| crystal | space group | case | theory | volume [Å³ per atom] | expt. |
|---|---|---|---|---|---|
| orthorhombic ordered In₀.₅Al₀.₅Sb₀.₅As₀.₅ | Pmm2, no. 25 | - | PBEsol | 28.4 | - |
| rhombohedral silver cobalt oxide (Ag₂CoO₂) | R3̄m, no. 166 | - | PBE | 12.2 | - |
| cubic Be₄TeO₇ | F4̄3m, no. 216 | - | r²SCAN | 9.1 | volume 9.06 Å³/atom (diffraction) |
| cubic Au (gold) | Fm3̄m, no. 225 | - | MACE-MPA-0 (machine-learned potential) | 18.1 | volume 16.96 Å³/atom (diffraction) |
| orthorhombic ZnB₄Ge | Pmmm, no. 47 | at 3 GPa | PBEsol | 9.3 | - |
| rock-salt tantalum carbide | - | - | LDA | 10.7 | volume 11.04 Å³/atom (diffraction) |
| cubic CeB₆ (cerium hexaboride) | Pm3̄m, no. 221 | -0.5% uniaxial strain along [111] | PBEsol+D3(BJ) | 9.6 | unstrained CeB6 (Pm-3m): volume 10.16 Å³/atom (338 K, diffraction) |
| simple cubic Bi | Pm-3m | - | PBEsol | 33.3 | Bi (R-3m): volume 35.39 Å³/atom (diffraction) |